Computed values

formula  symmetry  system  method  remark  result  experiment
GaAlAs<sub>2</sub>  P3m1, No. 156  at 0.5 GPa  PBE  -  unit cell dimension a 4.038 angstrom; lattice constant c 6.647 angstrom; crystallographic density D<sub>x</sub> 4.361 g/cm3; mean nearest-neighbor separation 2.476 angstrom; As-site bond length averaged over the 4 nearest neighbours 2.480 angstrom  -
TaWMo<sub>2</sub>As<sub>4</sub>  P-6m2, No. 187  -  r2SCAN  doubtful: it includes the strain energy of another functional's geometry  ΔH<sub>f</sub> 0.38 eV/atom  -
Li<sub>2</sub>PdS<sub>2</sub>  Immm, No. 71  -  PBEsol  -  calculated band gap 0.60 eV  -
Li5NCl2  R-3m  +1.5% uniaxial strain along [1-100], other dimensions held  PBEsol  -  calculated band gap 2.00 eV  -
klockmannite cupric selenide  -  at 3 GPa  revPBE+SOC  -  calculated band gap 0.00 eV  -
Cu<sub>2</sub>PbO<sub>2</sub>  C2/c, No. 15  -  PBE  -  atomic volume 15.8 Å³ per atom  volume 15.08 Å³/atom (diffraction)
zinc-blende SiGe  -  -  GFN1-xTB (tight binding)  -  atomic volume 23.1 Å³ per atom  -
GaBN<sub>2</sub>  R3m, No. 160  at 20 GPa  MS2  -  atomic volume 8.2 Å³ per atom  -
CoNiSi<sub>4</sub>  P4/mmm, No. 123  -3.6% biaxial strain in the (001) plane  PBE  -  atomic volume 12.6 Å³ per atom  -
NiCoAl<sub>2</sub>  P4/mmm, No. 123  -  PBE  -  ΔH<sub>f</sub> -0.63 eV/atom  -
BaAl2TiO6  R32  -  PBEsol  without LO-TO splitting  top zone-centre optical mode 788 cm^-1  -
Ba<sub>4</sub>BiSb  I4mm, No. 107  -3% biaxial strain in the (001) plane  PET-OMat-S (machine-learned potential)  -  atomic volume 43.4 Å³ per atom  -
TaNbCSi  R3m  -  TPSS  -  density of states N(E) averaged over approximately E<sub>F</sub> ± 0.2 eV 0.675 states/eV per atom  -
modderite (cobalt monoarsenide)  -  -  PBE  -  atomic volume 13.5 Å³ per atom  volume 13.52 Å³/atom (diffraction)
rock-salt gadolinium monobismuthide  -  +1.6% biaxial strain in the (111) plane, other dimensions held  PBEsol  -  maximum site-projected spin moment 6.777 μB; ΔE vs. the undeformed cell 5.426 meV atom⁻¹; mean in-plane normal stress in the tension-positive convention 1.869 GPa  -
ScInN<sub>2</sub>  P3m1, No. 156  -  PBE  -  ΔH<sub>f</sub> -0.78 eV/atom  -
hexagonal dilithium peroxide  P6<sub>3</sub>/mmc, No. 194  -  LDA  -  hole effective mass (harmonic mean over directions) 2.640 m_0  -
In<sub>2</sub>GaAlN<sub>4</sub>  P3m1, No. 156  at 9 GPa  SevenNet-0+D3(BJ) (machine-learned potential)  -  atomic volume 12.7 Å³ per atom  -
Fe<sub>2</sub>Co<sub>2</sub>Pd  I4mm, No. 107  +2.25% biaxial strain in the (100) plane  EAM (force field)  -  ΔE vs. the undeformed cell 4.375 meV atom⁻¹; mean in-plane normal stress in the tension-positive convention 2.676 GPa  -
titanium disulphide  -  2D slab, on the lattice of TiSe2  PBEsol  -  VBM depth below vacuum 6.13 eV  -
BeHg<sub>2</sub>  Amm2, No. 38  -  TPSS  doubtful: it includes the strain energy of another functional's geometry  ΔH<sub>f</sub> 0.33 eV/atom  -
VWSe<sub>4</sub>  -  2D slab  r2SCAN  -  density of states N(E) averaged over approximately E<sub>F</sub> ± 0.2 eV 0.331 states/eV per atom; electron spin polarization in an energy window around E<sub>F</sub> -29.48 %; maximum site-projected spin moment 0.955 μB  -
KAl<sub>4</sub>O<sub>6</sub>I  P6/mmm, No. 191  -  PBEsol  -  atomic volume 20.2 Å³ per atom  -
MnGe2  I4/mcm  -  PBE  -  atomic volume 14.8 Å³ per atom  -
InGa5N6  Cm  +1% biaxial strain in the (001) plane  PBE  -  hole effective mass (harmonic mean over directions) 0.354 m_0; ΔE vs. the undeformed cell 2.185 meV atom⁻¹; mean in-plane normal stress in the tension-positive convention 2.885 GPa  -
CsLiH<sub>4</sub>SO<sub>5</sub>  Cm, No. 8  -  HSE06@PBE  -  calculated E<sub>g</sub> (direct) 6.229 eV  -
yttrium oxytelluride  I4/mmm, No. 139  +2% biaxial strain in the (001) plane, other dimensions held  PBEsol  -  mean nearest-neighbor separation 2.487 angstrom; shortest O–neighbor distance in the first coordination shell 2.244 angstrom; longest O–neighbour distance in the first coordination sphere 2.244 angstrom  -
gamma-MgH2  Pbcn  -  PBE  without LO-TO splitting  top zone-centre optical mode 1457 cm^-1  -
Al<sub>3</sub>NPAs  P3m1, No. 156  +0.75% uniaxial strain along [0001]  HSE03  -  calculated band gap 0.00 eV  -
HfTi<sub>2</sub>O<sub>6</sub>  C2, No. 5  -  PET-OMat-S (machine-learned potential)  -  atomic volume 21.4 Å³ per atom  -
AuScI4  C2/m  at 3 GPa  PBE+D3(BJ)  -  atomic volume 30.7 Å³ per atom  -
wurtzite aluminium arsenide  -  -  MACE-MPA-0 (machine-learned potential)  -  Hill-averaged shear modulus G<sub>H</sub> 34.47 GPa; polycrystalline Young's modulus (Hill) 91.18 GPa; relative total energy (Pa-3 phase taken as zero) -146.9 meV atom⁻¹; Poisson's ratio (Hill) 0.323; calculated Vickers hardness (empirical relation) 5.206 GPa; longitudinal sound velocity v<sub>l</sub> (polycrystalline) 6.046 km/s  AlAs (F-43m): shear modulus 42.4 GPa, Young's modulus 116 GPa, longitudinal speed of sound 5.7 km/s (approximate, derived from GaAs/AlAs superlattice line frequencies with elastic model, along growth axis, Raman folded acoustic phonons); AlAs (sphalerite, F-43m): microindentation hardness 5 GPa (50 g load); AlAs (zincblende, F-43m): Poisson's ratio 0.3